Simulation summary

srebrodolskite (Ca2Fe2O5) | revPBE+D3 | C33: 193 GPa | C44: 58.3 GPa | C66: 55.5 GPa
chrysoberyl (BeAl2O4) | HSE06+D3 | theoretical minimum direct band gap: 8.65 eV [measured: band gap 9.0 eV (approximate value)]
MnNi (No. 123) | DFT-r2SCAN | heat of formation: -0.29 eV per atom
B1 KBr, geometry optimized at the r²SCAN+rVV10 level | CAM-B3LYP | theoretical bandgap: 8.47 eV [measured: band gap 7.4 eV]
β-Ge3N4 | optB88-vdW | heat of formation: -0.11 eV per atom [measured: Ge3N4 (phase not stated): formation enthalpy -65.3 kJ/mol (298 K)]
inverse spinel CoFe2O4 (No. 74) | PBE+D3 (remark: D3 may have made this false) | cell parameter a: 5.904 Å | b-axis lattice constant: 5.804 Å | c-axis lattice parameter: 8.324 Å
neodymium orthoferrite (NdFeO3) | DFT-PBEsol | volume per atom: 11.6 Å^3/atom [measured: volume 11.82 Å³/atom (293 K, diffraction)]
ZnAs (Pbca) | rev-vdW-DF2 | theoretical bandgap: 0.23 eV [measured: band gap 0.9 eV (diffuse reflectance)]
NiB (No. 63) | LAK | volume per atom: 8.2 Å^3/atom [measured: volume 8.02 Å³/atom (diffraction)]
ZrGeTe4 (No. 36) | DFT-PBEsol | cell parameter a: 3.958 Å | b-axis lattice constant: 15.940 Å | c-axis lattice parameter: 10.903 Å [measured: a = 3.979, b = 15.93, c = 10.996 Å (150 K, diffraction, on the paper's own axes)]
Sr(OH)2 (Pnma) | r2SCAN+D4 | theoretical bandgap: 4.83 eV
Re2O7 (No. 19) | B3LYP (remark: it relaxed far from the starting structure) | cell parameter a: 5.615 Å | b-axis lattice constant: 13.121 Å | c-axis lattice parameter: 16.867 Å [measured: a = 5.448, b = 12.508, c = 15.196 Å (diffraction, on the paper's own axes)]
MoPt (No. 51) | HSE06, corrected for spin-orbit coupling | heat of formation: -0.35 eV per atom
Pb3(B3O7)(NO3) (No. 62) | optB88-vdW | heat of formation: -1.77 eV per atom
EuWO4 (No. 88), geometry: r2SCAN | r2SCAN with independent particles and HSE06's gap | electronic dielectric constant: 5.97 [measured: electronic permittivity 3.24 (scheelite type)]
CsGdHgSe3 (Cmcm) | HSE06+D3 | cell parameter a: 4.219 Å | b-axis lattice constant: 15.475 Å | c-axis lattice parameter: 10.985 Å [measured: a = 4.276, b = 15.877, c = 11.114 Å (153 K, diffraction, on the paper's own axes)]
thortveitite-type Mn2P2O7 (C2/m) | PBE0 | electronic dielectric constant: 2.88
CaZnOS (No. 186) | BEEF-vdW | theoretical minimum direct band gap: 2.81 eV [measured: band gap 4.27 eV (powder, diffuse reflectance)]
Pd(IO3)2 (Pbca) | DFT-r2SCAN | volume per atom: 15.2 Å^3/atom [measured: volume 14.76 Å³/atom (293 K, diffraction)]
AuIn2 (Fm-3m) | HSEsol | incompressibility: 75 GPa
cubic perovskite KNiF3 | AM05 | aggregate shear modulus: 41.1 GPa | isotropic Young's modulus: 105 GPa | Poisson's ratio of a randomly oriented polycrystal: 0.281 | C11: 151 GPa | C12: 45.0 GPa | C13: 45.0 GPa [measured: shear modulus 45.6 GPa (cubic perovskite, 298 K, Hill average of measured single-crystal elastic constants, ultrasonic pulse), Poisson's ratio 0.273 (cubic perovskite, 298 K, Hill average of measured single-crystal elastic constants, ultrasonic pulse)]
Bi12SiO20 (I23) | DFT-HSE06 | theoretical bandgap: 3.67 eV [measured: band gap 3.25 eV (sillenite, single crystal)]
beta-pyrochlore KOs2O6 | DFT-r2SCAN | cohesive energy: 5.08 eV per atom
K3B6O10Cl (R3m) | DFT (LDA) | heat of formation: -2.67 eV per atom